Simulation summary

[PET-OMAD-S (machine-learned potential)] TaZn7 in Fm-3m, +3% uniaxial strain along [111]: volume = 14.7 Å³/atom
[DFT-HSE06] α-Ga2O3 in R-3c, no. 167, sheared by +0.75% between the [0001] and [11-20] axes: theoretical lowest direct band-gap energy E_dir = 4.852 eV, strain energy per atom = 0.152 meV/atom, τ = 0.631 GPa [measured: unstrained Ga2O3 (α (corundum), R-3c): smallest direct gap 5.3 eV]
[DFT-r2SCAN] InGa3Al2N6 in R3, no. 146, -3% (11-20) biaxial strain: theoretical lowest direct band-gap energy E_dir = 2.602 eV
[DFT-r2SCAN] VAgCd2 in P4/mmm, no. 123: average DOS within approximately ±0.4 eV of the Fermi level = 0.469 states/eV per atom, maximum atom-resolved spin moment = 2.824 Bohr magnetons
[DFT-PBEsol] Nd2CuO4 in I4/mmm, no. 139, pressurized to 1.5 GPa: volume change = -0.973 %
[DFT-HSE06] MnPdSeS3 in Cm, no. 8, constrained to the MnNiSeS3 lattice: net magnetic moment μ = 0.50 μB/atom
[optB88-vdW] Sc2SbTe in Pmmn, no. 59: formation energy from the elements = -1.14 eV per atom
[mBEEF] VAu3 in I4/mmm, no. 139 (remark: not the ground state; doubtful: it includes the strain energy of another functional's geometry): formation energy from the elements = -0.17 eV per atom
[DFT-PBEsol] TaW3NiSi7 in Pmm2, no. 25: formation energy from the elements = 0.04 eV per atom
[r2SCAN+D3(BJ)] ordered SnS0.5Se1.25Te0.25 in P3m1, no. 156: crystallographic density D_x = 5.612 g/cc, mean nearest-neighbour (NN) spacing = 2.694 Å, lattice parameter a = 3.812 Å, length of lattice vector c = 24.96 Å, ⟨d_NN⟩ (Sn site, 6-fold coordination) = 2.710 Å
[HSEsol] D019 WCo3, +1.2% (0001) biaxial strain (remark: doubtful): volume = 11.4 Å³/atom [measured: unstrained WCo3 (P63/mmc): volume 11.69 Å³/atom (diffraction)]
[SevenNet-0 (machine-learned potential)] FePSe in P21/c, +0.75% uniaxial strain along [001]: volume = 14.5 Å³/atom
[DFT-PBEsol] Ni, +1.5% (110) biaxial strain: orbital magnetic moment μ_L of the most magnetic species = 0.047 Bohr magnetons, strain energy per atom = 5.897 meV/atom, mean in-plane stress σ_∥ (positive = tensile) = 6.179 GPa
[DFT-HSE06] Ba3ZnP2O in P4/mmm, no. 123, pressurized to 4.5 GPa: theoretical band gap = 0.98 eV
[MS0] Sc3FeO6 in Cmc21, spins ferromagnetic: net magnetic moment μ = 0.50 μB/atom
[DFT-r2SCAN] LaCuF6 in R-3, no. 148: volume = 14.3 Å³/atom